Simulation summary

Within HSE06, a (100)-oriented surface of YTaN2O [#62] (11.4 Å film) is found to have a calculated band gap Eg of 3.19 eV. In the lab, bulk YTaN2O (alloy, Pnma) shows a band gap of 2.1 eV (diffuse reflectance). Within MS-B86bl, the (010) surface of Sr2Ag2In [C2/c] (12.2 Å film) (remark: doubtful: it includes the strain energy of another functional's geometry) is found to have a surface formation energy of 0.64 J/m².